Simulation summary

Formula	Space group	System	measured	Theory	Remark	Heat of formation [eV atom⁻¹]
Ru8FePt7Bi8	Fm-3m	-	-	GGA-PBE	-	0.21
Ti₃Pt₃Ge₂Si	C222₁	-	-	LDA	doubtful: it includes the strain energy of another functional's geometry	-0.92
LiBeBi	P4/nmm	-	-	PBE+D3(BJ)	-	-0.05
EuPtCd	Pnma	-	-	PBE+U	-	-0.70
HfCo3Al2	P6/mmm	-	-	GGA-PBE	-	-0.36
In₄BP₃As₂	R3m	-	-	GGA-PBEsol	-	0.07
Cd₂Zn₂S₃Te	Pmmm	-	-	SevenNet-l3i5 (machine-learned potential)	-	-0.35
Ba2HfTiO6	Fm-3m	-	-	GGA-PBE	doubtful: it includes the strain energy of another functional's geometry	-3.31
pyrargyrite (silver orthothioantimonite)	-	-	formation enthalpy -141 kJ/mol (at 298 K, by electromotive force measurements)	PET-OMat-S+D3(BJ) (machine-learned potential)	-	-0.19
LaBiSc2O6	P4/mmm	-	-	LAK	doubtful: it includes the strain energy of another functional's geometry	-3.00
TiSnTaTe6	-	sheet	-	GGA-PBEsol	-	-0.29
ordered Ge₀.₅Si₁.₅C₃	Cm	-	-	PBEsol+D3	doubtful: it includes the strain energy of another functional's geometry	0.50
ordered Rb₀.₅Li₀.₅Au	P4/mmm	-	-	BLYP	-	-0.47
Ca₃NbCAs₂	P-6m2	-	-	MACE-MPA-0 (machine-learned potential)	-	-0.30
AuCu I	-	-	formation enthalpy -18 kJ/mol (at 320 K, by liquid tin solution calorimetry)	PET-OMAD-S (machine-learned potential)	-	-0.06
Y₃Fe₃Sb₄	Fdd2	-	-	GGA-PBE	-	-0.46